DFT results

Cu2RbS4V [Ama2, orthorhombic]; DD-PBE0; calculated widest gap near the Fermi level: 2.522 eV; calculated gap between filled and empty levels: 2.522 eV; vs measured: band gap = 1.45 eV (optical measurement)